With r²SCAN, we obtain for monoclinic Bi$_{2}$Pd$_{8}$PtNi [#12] (at 3 GPa) an a of 9.289 angstrom, a lattice parameter b of 8.498 angstrom, a unit-cell parameter c of 4.884 angstrom, a crystallographic density D$_{x}$ of 13.35 g/cm³, a ⟨d$_{NN}$⟩ of 2.770 angstrom and a shortest Ni–neighbor distance in the first coordination shell of 2.763 angstrom.
Calculations on HgSn2ZnTe4 [C2/m] with r²SCAN yield an a of 14.28 angstrom, a lattice parameter b of 4.306 angstrom, a unit-cell parameter c of 7.614 angstrom, a crystallographic density D$_{x}$ of 7.324 g/cm³, a ⟨d$_{NN}$⟩ of 2.975 angstrom and a ∠(a, c) of the conventional cell of 100.9 °.
Calculations on Al2CS [P-4m2] with r²SCAN yield an a of 3.440 angstrom, a unit-cell parameter c of 5.124 angstrom, a crystallographic density D$_{x}$ of 2.684 g/cm³ and a ⟨d$_{NN}$⟩ of 2.066 angstrom.
With PBEsol, we obtain for SrLa2Ag [P4mm] an a of 3.766 angstrom, a unit-cell parameter c of 9.233 angstrom, a crystallographic density D$_{x}$ of 6.001 g/cm³ and a ⟨d$_{NN}$⟩ of 3.325 angstrom.
Calculations on MgP4 [P21/c] with r²SCAN yield an a of 5.173 angstrom, a lattice parameter b of 5.106 angstrom, a unit-cell parameter c of 7.560 angstrom, a crystallographic density D$_{x}$ of 2.494 g/cm³, a ⟨d$_{NN}$⟩ of 2.270 angstrom and a ∠(a, c) of the conventional cell of 98.75 °. Experiment gives it a = 5.144, b = 5.085, c = 7.526 Å (on the paper's own axes) and a density of 2.56 g/cm³ (CdP4 type, powder, directly measured density).
With r²SCAN, we obtain for NaLiAg2HfS4 [P-42m] (-1% biaxial strain in the (001) plane) an a of 5.986 angstrom, a unit-cell parameter c of 6.147 angstrom, a crystallographic density D$_{x}$ of 4.164 g/cm³, a ⟨d$_{NN}$⟩ of 2.496 angstrom, a shortest Hf–neighbor distance in the first coordination shell of 2.394 angstrom and a longest Hf bond length in the first coordination shell of 2.394 angstrom.
With PBEsol, we obtain for tetragonal Ti$_{2}$Ba$_{3}$S$_{7}$ [#139] an a of 4.732 angstrom, a unit-cell parameter c of 24.96 angstrom, a crystallographic density D$_{x}$ of 4.351 g/cm³, a ⟨d$_{NN}$⟩ of 2.585 angstrom, a shortest Ba–neighbor distance in the first coordination shell of 3.097 angstrom and a longest Ba bond length in the first coordination shell of 3.364 angstrom.
With r²SCAN, we obtain for rhombohedral SnLa$_{2}$MgO$_{6}$ [#148] an a of 5.708 angstrom, a unit-cell parameter c of 13.71 angstrom, a crystallographic density D$_{x}$ of 6.656 g/cm³ and a ⟨d$_{NN}$⟩ of 2.120 angstrom.
Calculations on trigonal ZnMg$_{5}$Te$_{6}$ [#162] (-1% uniaxial strain along [0001]) with HSE06 yield an a of 7.264 angstrom, a unit-cell parameter c of 6.721 angstrom, a crystallographic density D$_{x}$ of 5.150 g/cm³, a ⟨d$_{NN}$⟩ of 2.932 angstrom, a shortest Zn–neighbor distance in the first coordination shell of 2.916 angstrom and a longest Zn bond length in the first coordination shell of 2.916 angstrom.
Calculations on Nb2Mo2CN3 [P3m1] with r²SCAN yield an a of 2.899 angstrom, a unit-cell parameter c of 11.54 angstrom, a crystallographic density D$_{x}$ of 8.535 g/cm³ and a ⟨d$_{NN}$⟩ of 2.177 angstrom.
Calculations on monoclinic Zn$_{2}$K$_{3}$RbSe$_{4}$ [#8] with r²SCAN yield an a of 15.04 angstrom, a lattice parameter b of 6.479 angstrom, a unit-cell parameter c of 6.994 angstrom, a crystallographic density D$_{x}$ of 3.571 g/cm³, a ⟨d$_{NN}$⟩ of 2.845 angstrom and a ∠(a, c) of the conventional cell of 117.6 °.
Calculations on tetragonal CdLi$_{2}$SiSe$_{4}$ [#82] with HSE06 yield an a of 5.921 angstrom, a unit-cell parameter c of 11.11 angstrom, a crystallographic density D$_{x}$ of 4.010 g/cm³, a ⟨d$_{NN}$⟩ of 2.400 angstrom, a shortest Si–neighbor distance in the first coordination shell of 2.279 angstrom and a longest Si bond length in the first coordination shell of 2.279 angstrom.
With r²SCAN, we obtain for CrHfAs2 [P-3m1] (+2% biaxial strain in the (0001) plane) an a of 3.782 angstrom, a unit-cell parameter c of 6.119 angstrom, a crystallographic density D$_{x}$ of 8.332 g/cm³, a ⟨d$_{NN}$⟩ of 2.632 angstrom, a shortest Cr–neighbor distance in the first coordination shell of 2.596 angstrom and a longest Cr bond length in the first coordination shell of 2.596 angstrom.
With r²SCAN, we obtain for Cr3Si-type PtTa$_{3}$ an a of 5.164 angstrom, a crystallographic density D$_{x}$ of 17.80 g/cm³, a ⟨d$_{NN}$⟩ of 2.658 angstrom and a mean interatomic distance between platinum and its 12 nearest neighbouring atoms of 2.887 angstrom.
Calculations on rhombohedral CrNa$_{3}$H$_{6}$ [#148] with r²SCAN yield an a of 5.437 angstrom, a unit-cell parameter c of 13.13 angstrom, a crystallographic density D$_{x}$ of 1.883 g/cm³ and a ⟨d$_{NN}$⟩ of 1.889 angstrom.
Calculations on tetragonal Na$_{2}$K$_{2}$OSe [#99] with HSE06 yield an a of 4.372 angstrom, a unit-cell parameter c of 7.099 angstrom, a crystallographic density D$_{x}$ of 2.681 g/cm³, a ⟨d$_{NN}$⟩ of 2.717 angstrom and a mean interatomic distance between oxygen and its 4 nearest neighbouring atoms of 2.503 angstrom.
With r²SCAN, we obtain for trigonal Ga$_{3}$AuSc$_{2}$ [#156] an a of 4.324 angstrom, a unit-cell parameter c of 6.775 angstrom, a crystallographic density D$_{x}$ of 7.508 g/cm³ and a ⟨d$_{NN}$⟩ of 2.661 angstrom.
With r²SCAN, we obtain for tetragonal Zn$_{2}$AgMo [#123] an a of 2.700 angstrom, a unit-cell parameter c of 8.210 angstrom, a crystallographic density D$_{x}$ of 9.284 g/cm³ and a ⟨d$_{NN}$⟩ of 2.700 angstrom.
Calculations on tetragonal WSi [#129] with r²SCAN yield an a of 3.170 angstrom, a unit-cell parameter c of 5.582 angstrom, a crystallographic density D$_{x}$ of 12.55 g/cm³ and a ⟨d$_{NN}$⟩ of 2.568 angstrom.
Calculations on orthorhombic NbTaHfC$_{3}$ [#44] (-1% uniaxial strain along [100]) with r²SCAN yield an a of 3.165 angstrom, a lattice parameter b of 4.530 angstrom, a unit-cell parameter c of 9.621 angstrom, a crystallographic density D$_{x}$ of 11.76 g/cm³, a ⟨d$_{NN}$⟩ of 2.241 angstrom and a shortest Ta–neighbor distance in the first coordination shell of 2.226 angstrom.
Calculations on tetragonal SnGeS$_{4}$ [#82] with HSE06 yield an a of 5.893 angstrom, a unit-cell parameter c of 9.376 angstrom, a crystallographic density D$_{x}$ of 3.260 g/cm³, a ⟨d$_{NN}$⟩ of 2.252 angstrom, a shortest S–neighbor distance in the first coordination shell of 2.220 angstrom and a longest S bond length in the first coordination shell of 2.411 angstrom.
With r²SCAN, we obtain for tetragonal Al$_{3}$PtRh$_{2}$ [#123] an a of 3.056 angstrom, a unit-cell parameter c of 8.748 angstrom, a crystallographic density D$_{x}$ of 9.792 g/cm³, a ⟨d$_{NN}$⟩ of 2.595 angstrom and a mean interatomic distance between platinum and its 8 nearest neighbouring atoms of 2.630 angstrom.
Calculations on trigonal AlGa$_{2}$N$_{3}$ [#156] (-1.5% uniaxial strain along [0001]) with r²SCAN yield an a of 3.162 angstrom, a unit-cell parameter c of 7.611 angstrom, a crystallographic density D$_{x}$ of 5.253 g/cm³, a ⟨d$_{NN}$⟩ of 1.908 angstrom, a shortest Ga–neighbor distance in the first coordination shell of 1.933 angstrom and a longest Ga bond length in the first coordination shell of 1.948 angstrom.
Calculations on tetragonal Cu$_{2}$BaS$_{2}$ [#141] (-1% biaxial strain in the (001) plane) with r²SCAN yield an a of 6.332 angstrom, a unit-cell parameter c of 12.30 angstrom, a crystallographic density D$_{x}$ of 4.425 g/cm³, a ⟨d$_{NN}$⟩ of 2.346 angstrom, a shortest Cu–neighbor distance in the first coordination shell of 2.140 angstrom and a longest Cu bond length in the first coordination shell of 2.140 angstrom.
Calculations on monoclinic Al$_{5}$Ni$_{2}$Ru$_{3}$ [#10] with r²SCAN yield an a of 6.474 angstrom, a lattice parameter b of 3.022 angstrom, a unit-cell parameter c of 6.494 angstrom, a crystallographic density D$_{x}$ of 7.261 g/cm³, a ⟨d$_{NN}$⟩ of 2.508 angstrom and a ∠(a, c) of the conventional cell of 90.44 °.
With r²SCAN, we obtain for tetragonal Rh$_{2}$TiHf$_{3}$ [#99] (-0.75% biaxial strain in the (001) plane) an a of 3.173 angstrom, a unit-cell parameter c of 10.52 angstrom, a crystallographic density D$_{x}$ of 12.38 g/cm³, a ⟨d$_{NN}$⟩ of 2.774 angstrom, a shortest Ti–neighbor distance in the first coordination shell of 2.706 angstrom and a longest Ti bond length in the first coordination shell of 3.530 angstrom.
With r²SCAN, we obtain for orthorhombic Mo$_{3}$Nb$_{2}$Ti [#38] an a of 3.182 angstrom, a lattice parameter b of 4.603 angstrom, a unit-cell parameter c of 13.48 angstrom, a crystallographic density D$_{x}$ of 8.774 g/cm³ and a ⟨d$_{NN}$⟩ of 2.711 angstrom.
With r²SCAN, we obtain for cubic PbRhTiLi [#216] an a of 6.356 angstrom, a crystallographic density D$_{x}$ of 9.438 g/cm³, a ⟨d$_{NN}$⟩ of 2.752 angstrom, a shortest Ti–neighbor distance in the first coordination shell of 2.752 angstrom and a longest Ti bond length in the first coordination shell of 2.752 angstrom.
With PBEsol, we obtain for Li3CeBi2 [P-3m1] an a of 4.649 angstrom, a unit-cell parameter c of 7.371 angstrom, a crystallographic density D$_{x}$ of 6.967 g/cm³ and a ⟨d$_{NN}$⟩ of 2.883 angstrom. In experiments on Li3CeBi2 (P-3m1), a = 4.679, c = 7.478 Å (200 K, diffraction).
Calculations on orthorhombic W$_{2}$S$_{3}$Te [#44] with r²SCAN+rVV10 yield an a of 3.254 angstrom, a lattice parameter b of 26.72 angstrom, a unit-cell parameter c of 5.596 angstrom, a crystallographic density D$_{x}$ of 8.075 g/cm³, a ⟨d$_{NN}$⟩ of 2.456 angstrom and a mean interatomic distance between sulfur and its 3 nearest neighbouring atoms of 2.413 angstrom.
With r²SCAN, we obtain for Y4SbS3 [I4/mmm] an a of 5.746 angstrom, a unit-cell parameter c of 11.39 angstrom, a crystallographic density D$_{x}$ of 5.066 g/cm³ and a ⟨d$_{NN}$⟩ of 2.804 angstrom.
With r²SCAN, we obtain for rhombohedral Bi$_{2}$AuGa [#160] an a of 4.413 angstrom, a unit-cell parameter c of 22.84 angstrom, a crystallographic density D$_{x}$ of 8.854 g/cm³, a ⟨d$_{NN}$⟩ of 2.746 angstrom, a shortest Au–neighbor distance in the first coordination shell of 2.778 angstrom and a longest Au bond length in the first coordination shell of 2.786 angstrom.